Calculated properties

r2SCAN gives CaVS$_3$ [Pnma] a magnetization M of 0.20 μB/atom. LDA+U gives Ba$_2$SrRuO$_6$ [Fm$\bar{3}$m] a calculated band gap of 0.00 eV. r2SCAN gives Ag$_2$CdSiSe$_2$Te$_2$ [Fmm2] a volume per atom of 28.6 A^3/atom. LDA predicts that Sb$_4$S$_3$ [R$\bar{3}$m] (under biaxial strain of +2% in the (0001) plane, other dimensions fixed) has a strain-induced change in total energy of 8.588 meV atom⁻¹ and a mean in-plane stress (negative in compression) of 2.649 GPa. PBEsol+D3(BJ) predicts that A7 P [R-3m] has a volume per atom of 13.9 A^3/atom. Experimentally, P (Cmce) has a volume of 19.03 Å³/atom (293 K, diffraction). LDA gives AgCdPS4 [I-4] a calculated minimum direct energy gap of 2.243 eV. LDA predicts that MgBeSe$_2$ [I$\bar{4}$2d] (remark: doubtful: it includes the strain energy of another functional's geometry) has a ΔH$_f$ of -0.99 eV/atom. SOGGA predicts that Pt4CoRuCu8 [P2/m] has a D(E) averaged from about 0.4 eV below to about 0.4 eV above E$_F$ of 0.638 states/eV per atom, a spin polarization around the Fermi energy of -19.20 % and a highest spin magnetic moment among all atomic sites of 1.492 μ_B. PBEsol+SOC predicts that Mn2Fe5In [I4/mmm] has a D(E) averaged from about 0.2 eV below to about 0.2 eV above E$_F$ of 1.254 states/eV per atom, a highest spin magnetic moment among all atomic sites of 2.516 μ_B and a maximum magnitude of the site-projected orbital moment of 0.065 μ_B. AM05 gives ZrCo$_2$Sb$_2$ [P$\bar{3}$m1] (at p = 1.5 GPa) a volume per atom of 17.5 A^3/atom. PBEsol gives W$_3$Sn [Pm$\bar{3}$n] a volume per atom of 16.5 A^3/atom. r2SCAN predicts that NbMo$_2$SiC$_4$ [P3m1] (30% unlike-species pairs, P3m1 ordering) (remark: doubtful) has an a-axis length of 3.238 Å and a lattice parameter c of 22.15 Å. HSE06 gives Cs$_2$CuBrCl$_6$ [I4/mmm] a volume per atom of 32.5 A^3/atom. PET-OMAD-S (machine-learned potential) gives SrSi2-type barium silicide (remark: without LO-TO splitting) a top zone-centre optical mode of 360 cm-1. In experiments on BaSi2 (orthorhombic, Pnma), the highest zone-centre phonon is 486 cm⁻¹ (film, Raman microscopy). rSCAN predicts that mercury(II) sulfide (HgS) [Pm$\bar{3}$m] has a volume per atom of 20.4 A^3/atom. In experiments on HgS (F-43m), the volume is 25.05 Å³/atom (diffraction). PBEsol gives La2Zn5In3 [P-4m2] an elastic stiffness coefficient c$_{44}$ of 26.07 GPa, a Hill-averaged Poisson ratio of 0.324, a polycrystalline longitudinal elastic wave velocity v$_l$ of 3.835 km/s, a transverse elastic wave velocity in the polycrystal of 1.956 km/s and an elastic Debye temperature θ$_D$ of 234.9 K. r2SCAN predicts that ZrPtNi$_3$Pd [Cc] has a ρ of 11.61 g/cm3, an average nearest-neighbor distance of 2.507 Å, an a-axis length of 8.399 Å, a lattice constant b of 4.923 Å, a lattice parameter c of 8.361 Å and a β (conventional cell) of 109.7 degrees. PBEsol gives Ir$_7$Ge$_2$Si$_2$ [P3m1] (using the Ni$_7$Ge$_2$Si$_2$ cell parameters) a D(E) averaged from about 0.4 eV below to about 0.4 eV above E$_F$ of 0.410 states/eV per atom. PBEsol gives Mg$_3$Sc$_2$O$_6$ [R3m] a bulk modulus B of 140 GPa. r2SCAN predicts that Sr$_3$V$_2$Se$_7$ [I4/mmm] has a magnetization M of 0.19 μB/atom. r2SCAN gives CaB$_2$Se$_4$ [Cccm] (using the CaB$_2$S$_4$ cell parameters) an elastic Debye temperature θ$_D$ of 381.3 K. rev-vdW-DF2 gives H$_8$TiN$_2$F$_6$ [P$\bar{3}$m1] a volume per atom of 8.3 A^3/atom. As measured, H8TiN2F6 (P-3m1) has a volume of 8.39 Å³/atom (diffraction). WC gives MgZnSiO4 [Cm] (remark: doubtful: it includes the strain energy of another functional's geometry) a ΔH$_f$ of -2.30 eV/atom. SCAN+rVV10 gives K2Ca2SbBi [P4mm] a ΔH$_f$ of -0.84 eV/atom. vdW-DF-C09 gives TaMo$_3$SSe$_7$ [Pm] a D(E) averaged from about 0.4 eV below to about 0.4 eV above E$_F$ of 0.314 states/eV per atom. HSE06 predicts that Fe$_3$Co$_4$Pt$_3$ [P3m1] has a magnetization M of 1.81 μB/atom. MACE-MPA-0 (machine-learned potential) predicts that Ag$_5$Pd$_5$Sn$_2$ [Pmm2] (58% unlike-species pairs, Pmm2 ordering) (remark: without LO-TO splitting) has a top zone-centre optical mode of 170 cm-1. HSE06 predicts that In2Al4As5Sb [P3m1] has a calculated minimum direct energy gap of 1.133 eV. PET-OMat-S (machine-learned potential) gives Co$_2$TaAl [P4/mmm] an elastic stiffness coefficient c$_{44}$ of 99.93 GPa, a Hill-averaged Poisson ratio of 0.314, a polycrystalline longitudinal elastic wave velocity v$_l$ of 5.336 km/s, a transverse elastic wave velocity in the polycrystal of 2.778 km/s and an elastic Debye temperature θ$_D$ of 394.7 K. PET-OMAD-S (machine-learned potential) gives Rb2TiClBr5 [I4mm] an elastic stiffness coefficient c$_{44}$ of 9.44 GPa, a Hill-averaged Poisson ratio of 0.275, a polycrystalline longitudinal elastic wave velocity v$_l$ of 2.453 km/s, a transverse elastic wave velocity in the polycrystal of 1.367 km/s and an elastic Debye temperature θ$_D$ of 144.7 K. PBEsol gives ordered In$_{0.25}$Ga$_{0.75}$P [P$\bar{4}$m2] (using the InAl$_3$P$_4$ cell parameters) a direction-averaged hole mass m$_h$ (harmonic mean) of 0.192 m₀. r2SCAN predicts that HgMg4S3Se2 [Imm2] has a ρ of 3.718 g/cm3, an average nearest-neighbor distance of 2.499 Å, an a-axis length of 4.131 Å, a lattice constant b of 4.132 Å, a lattice parameter c of 28.88 Å and an average nearest-neighbor distance at the 4-coordinate Mg site of 2.510 Å.